crystal  space group  case  method  remark  average volume per atom [A^3/atom]  experimental value
scandium copper oxide (Sc₃CuO₆)  P1̄  +3% (010) biaxial strain  DFT-LDA  -  11  -
intermetallic MoPt₂Au₂  P3̄m1  uniaxially strained by +2% along [11̄00]  MACE-MPA-0 (machine-learned potential)  -  17  -
Ga₂AlPN₂  P3m1  -  r2SCAN meta-GGA  -  14  -
ordered Ga₀.₇₅Al₀.₂₅P₀.₂₅As₀.₇₅  P3m1  +2% (0001) biaxial strain  r²SCAN+D4  -  23  -
intermetallic PdAg₅  P2/m  -  HSE06 hybrid DFT  -  17  -
IrRu3  Pmmm  -  r2SCAN meta-GGA  -  14  -
Si₅CGe₄  R3m  -  GFN1-xTB (tight binding)  -  21  -
NaAlSnO4  I-4  -  HSE06 hybrid DFT  -  16  -
α-quartz GeO₂  P3₁21  -1.5% (0001) biaxial strain  DFT-LDA  -  12  unstrained GeO2 (P3221): volume 13.53 Å³/atom (diffraction)
Rb3TeF  Pm-3m  -  r2SCAN meta-GGA  -  34  -
ordered Al₀.₅In₀.₅GaNAs  Pm  +4.5% (001) biaxial strain  HSE06 hybrid DFT  -  18  -
lanthanum copper carbide (La₂CuC)  Immm  -  DFT (PBEsol)  -  24  -
Be2Sn2BiSb3  C2  -  MACE-MPA-0 (machine-learned potential)  -  29  -
tetragonal ZrO₂  -  10 GPa  rigid-ion Morse (force field)  doubtful  11  ZrO2 (P42/nmc) at ambient pressure: volume 11.13 Å³/atom (diffraction)
strontium lithium telluride (SrLi₂Te₂)  I4/mmm  -  PET-OMAD-S (machine-learned potential)  -  26  -
barium aluminum telluride (Ba₂AlTe₄)  P2₁/m  -  GAM  -  40  -